Within revPBE, 2H-InAs (-4.5% biaxial strain parallel to (0001), zero out-of-plane strain) (remark: without LO-TO splitting) is found to have a highest Γ-point phonon frequency of 223 cm-1. As measured, InAs (P63mc) has a highest zone-centre phonon of 217.2 cm⁻¹ (nanostructure, 78 K, Raman scattering).